[DFT (r2SCAN)] Mg6ZnIn5 (#10): average volume per atom = 21.8 Å³ per atom
[DFT (r2SCAN)] LiOCN (#160): average volume per atom = 10.8 Å³ per atom
[DFT (r2SCAN)] ZrMnGe (#129): average volume per atom = 17.4 Å³ per atom
[DFT (r2SCAN)] ScCoSi (#62): average volume per atom = 14.5 Å³ per atom
[DFT (r2SCAN)] Fe3Pd5 (#65): average volume per atom = 14.1 Å³ per atom
[hybrid DFT (HSE06)] Cu2MgSiS4 (#82): average volume per atom = 19.0 Å³ per atom; vs experiment: Cu2MgSiS4 (Pmn21): volume = 18.83 Å³/atom (293 K, diffraction)
[DFT (r2SCAN)] Rh2GeSi (Pmc21): average volume per atom = 14.3 Å³ per atom
[DFT (r2SCAN)] LaY3Hf2Ta2N10 (#38): average volume per atom = 13.1 Å³ per atom